formula  symmetry  system  observed  theory  result
As1 Ga2 In2 Sb3  #156  -  -  r²SCAN  lattice constant a 4.399 Å; lattice constant c 14.56 Å
Cr1 Sc6 Te2  #189  -  -  r²SCAN  lattice constant a 7.652 Å; lattice constant c 3.943 Å
orthorhombic CZSiS  -  Ni on the Cu site, sublattice concentration 1/8  -  r²SCAN  lattice constant a 7.290 Å; lattice constant b 6.406 Å; lattice constant c 6.122 Å; mean distance from the doped site to its 4 nearest neighbours 2.263 Å; change in volume per atom -0.249 %
TlCl  Fm-3m  -  density = 6.37 g/cm³ (NaCl structure); TlCl (Fm-3m): a = 6.3 Å (film)  HSE06  lattice constant a 6.513 Å; density 5.767 g/cm³; mean distance to the nearest neighbour 3.256 Å; shortest distance between two atoms 3.256 Å